Calculated properties

With PBEsol, we obtain for Hf3 Nb5 Ru4 [I4/mmm] (+2% [001] uniaxial strain) (remark: without LO-TO splitting) a top optical phonon of 228 cm-1. Calculations on GaAs [P42/mnm] (+3.6% biaxial strain in the (001) plane) with PET-OMat-S (machine-learned potential) (remark: without LO-TO splitting) yield a top optical phonon of 248 cm-1. In the lab, unstrained GaAs (F-43m) shows a highest zone-centre phonon of 267.5 cm⁻¹ (zone-centre TO phonon). Calculations on MgCdZnSe3 [Imm2] with PBEsol (remark: without LO-TO splitting) yield a top optical phonon of 306 cm-1. Calculations on KO [P-62m] with r2SCAN (remark: without LO-TO splitting) yield a top optical phonon of 856 cm-1. In experiments on KO (Cmce), the highest zone-centre phonon is 762 cm⁻¹ (powder, Raman).